Computed values

NiIr2Se4 (space group C2/m) by SevenNet-l3i5 (machine-learned potential) => atomic volume 18.9 A^3/atom
cubic Ag1 Cl6 La1 Rb2 (space group Fm-3m, No. 225), -1.5% biaxial strain in the (110) plane by DFT (PBEsol) => ΔE vs. the undeformed cell 1.273 meV per atom, mean in-plane stress σ_∥ (positive = tensile) -0.469 GPa
trigonal Pt3 S3 Se7 Ti2 (space group P3m1, No. 156), +3.6% shear strain between [11-20] and [1-100] by GFN1-xTB (tight binding) => density of states N(E) averaged over approximately E_F ± 0.4 eV 0.857 states/eV per atom
CaLaIrZn (space group Amm2), -2.25% uniaxial strain along [001] by HSE06 hybrid DFT => atomic volume 24.7 A^3/atom
C2H6Cd (space group P21/c), at 4 GPa by r²SCAN+D4+SOC => atomic volume 8.2 A^3/atom [observed: C2H6Cd (P21/c) at ambient pressure: volume 11.16 Å³/atom (150 K, diffraction)]
orthorhombic Al3 Co2 Ni3 (space group Amm2, No. 38), at 5 GPa by BEEF-vdW => net spin moment 0.15 Bohr magnetons per atom
Ba3ScBi2O9 (space group P-3m1) by MACE-MPA-0 (machine-learned potential) => lowest zone-center optical phonon frequency (negative if imaginary) -55.19 cm-1
Cu4Zn2SnGeSe8 (space group C2), at 1.5 GPa by TPSSh => theoretical band gap 0.78 eV
orthorhombic Al6 Cu5 Ru1 (space group Cmmm, No. 65) by HSE06 hybrid DFT => density of states N(E) averaged over approximately E_F ± 0.4 eV 0.196 states/eV per atom, G_VRH 60.94 GPa, VRH Young's modulus 159.2 GPa, Poisson's ratio ν_H in the Hill approximation 0.306, longitudinal wave velocity of the polycrystalline aggregate 5.982 km s⁻¹, polycrystalline transverse sound velocity 3.160 km s⁻¹
trigonal Al1 Ga1 N2 (space group P3m1, No. 156), P3m1 order with 12% unlike pairs by r2SCAN meta-GGA => enthalpy of formation -1.18 eV per atom
TaV2Nb2Si10 (space group I4/mmm) by MACE-MPA-0 (machine-learned potential) (remark: without LO-TO splitting) => highest-frequency Γ mode without LO–TO splitting 385 cm-1
AlTaO4 (space group Cmcm) by DD-RSH-CAM => theoretical minimum vertical band gap 7.332 eV